DFT results

r²SCAN run on Co4CuAg (space group P4/nmm), 2 + 2 superlattice (remark: doubtful: it includes the strain energy of another functional's geometry) finished: energy of formation = 0.2 eV per atom
PBEsol run on Co4PtHf (space group F-43m, no. 216) (remark: doubtful) finished: density of states within about 0.4 eV of the Fermi level = 1.311 states/eV per atom
LDA run on NiCoPt4 (space group P4/nmm, no. 129), SL with (m, n) = (2, 2) (remark: doubtful) finished: magnetocrystalline anisotropy (positive for an easy axis) = -0.010 meV/atom, magnetocrystalline anisotropy per volume (positive for an easy axis) = -0.125 MJ/m³
r²SCAN run on SnAg2Cu2Sc (space group P-4m2, no. 115), SL with (m, n) = (2, 2) finished: volume = 17 Å³ per atom
HSE06 run on ordered Al0.5In0.5B2 (space group Pmmm, no. 47), SL with (m, n) = (1, 1) finished: density of states within about 0.4 eV of the Fermi level = 0.138 states/eV per atom
SCAN+rVV10 run on rutile WO2 finished: volume = 11 Å³ per atom [experiment: WO2 (P21/c): volume = 11.09 Å³/atom (diffraction)]
PET-OMat-S (machine-learned potential) run on ordered LaPd2SbAs0.5P0.5 (space group P-4m2, no. 115), SL with (m, n) = (1, 1) finished: elastic Debye temperature = 219.4 K
WC run on NiPtCo (space group P-6m2, no. 187) (remark: doubtful: it includes the strain energy of another functional's geometry) finished: energy of formation = 0.0 eV per atom
HISS+SOC run on SrAlBi2 (space group P4/mmm) finished: theoretical band gap = 0.0 eV
PBEsol run on YbNaSe2 (space group P63/mmc, no. 194) finished: volume = 24 Å³ per atom [experiment: YbNaSe2 (R-3m): volume = 24.67 Å³/atom (298 K, diffraction)]
PBEsol run on Zn6PtNi (space group P4/nmm, no. 129), SL with (m, n) = (2, 2) finished: reflectance at 589 nm = 56.83 %, refractive index at 589 nm = 3.675, extinction coefficient at 589 nm = 3.492, refractive index at 193 nm = 1.070, extinction coefficient at 193 nm = 1.963
PBEsol run on Mn4TiTaB2 (space group Amm2, no. 38), SL with (m, n) = (1, 1) finished: energy of formation = -0.5 eV per atom
rSCAN run on ordered Mo0.5W0.5PtPd (space group Pmm2, no. 25), SL with (m, n) = (1, 1) finished: density of states within about 0.4 eV of the Fermi level = 0.568 states/eV per atom
HSE06 run on AlLaTeSe (space group Pm, no. 6), SL with (m, n) = (3, 3) finished: theoretical band gap = 0.7 eV
PBEsol run on MoRuSi (space group Pnma) finished: density of states within about 0.4 eV of the Fermi level = 0.831 states/eV per atom
r2SCAN+rVV10 run on SnPb3S2Te2 (space group Cm, no. 8) (remark: doubtful: it includes the strain energy of another functional's geometry) finished: energy of formation = -0.5 eV per atom
PET-OMat-S (machine-learned potential) run on ordered Sn0.5Ge0.5SiC (space group Pmm2, no. 25), SL with (m, n) = (2, 2) finished: volume = 16 Å³ per atom
EV93 run on ordered Hf0.5Ti0.5Cl3 (space group P-31m, no. 162) finished: density of states within about 0.4 eV of the Fermi level = 0.451 states/eV per atom
r²SCAN run on Sn2Au2La (space group P4/nmm, no. 129) finished: volume = 25 Å³ per atom
r²SCAN run on PbBa8GeP2 (space group P4/mmm, no. 123), SL with (m, n) = (1, 1) finished: density of states within about 0.4 eV of the Fermi level = 0.530 states/eV per atom
MACE-MPA-0 (machine-learned potential) run on In4NiCuAg2 (space group P-6m2, no. 187), SL with (m, n) = (1, 1) finished: volume = 19 Å³ per atom
PBEsol run on AuPd (space group Pm-3m, no. 221), SL with (m, n) = (1, 1) finished: volume = 16 Å³ per atom
r²SCAN run on ZnMgSbN3 (space group Cm, no. 8), SL with (m, n) = (1, 1) finished: volume = 13 Å³ per atom
HISS run on CoVSiGe (space group P21/m, no. 11), SL with (m, n) = (2, 2) finished: theoretical band gap = 0.0 eV
PET-OMat-S (machine-learned potential) run on BiCsTe2 (space group R3m, no. 160) finished: volume = 42 Å³ per atom
PBEsol+DMFT run on VZrCN (space group Pmma, no. 51) finished: largest lasting moment of a d shell in the paramagnet = 0.264 μB, largest instantaneous moment of a d shell = 1.780 μB, mass enhancement of the quasiparticles = 1.306
PET-MAD-S 1.6 (machine-learned potential) run on InCdZn2Ca2Ba (space group R3m, no. 160), SL with (m, n) = (1, 1) finished: shear modulus (Hill average) = 15.98 GPa, Young's modulus (Hill average) = 40.81 GPa, highest zone-centre vibration of the computed cell = 176.7 cm⁻¹, Poisson's ratio (Hill average) = 0.277, longitudinal speed of sound in a polycrystal = 3.376 km/s, transverse speed of sound in a polycrystal = 1.875 km/s
LDA run on SrH2S2, freestanding sheet, bilayer, one layer rotated by 180°, H directly above H finished: ionization potential = 5.3 eV
revTPSS run on RuC2 (space group Pmmn, no. 59) (remark: doubtful: it includes the strain energy of another functional's geometry) finished: energy of formation = 0.5 eV per atom
r2SCAN+D4 run on LiBS2 (space group I-42d, no. 122) finished: mean electron mass = 0.41 electron masses
r²SCAN run on HgAgHf4N2 (space group P-3m1, no. 164), SL with (m, n) = (2, 2) finished: density = 13.36 g/cm³, mean distance to the nearest neighbour = 2.429 Å, lattice constant a = 3.244 Å, lattice constant c = 28.66 Å, mean distance from Hg to its 12 nearest neighbours = 3.136 Å, mean distance from Ag to its 12 nearest neighbours = 3.119 Å
r2SCAN-L run on InSr2Si (space group Amm2, no. 38) finished: density of states within about 0.4 eV of the Fermi level = 0.400 states/eV per atom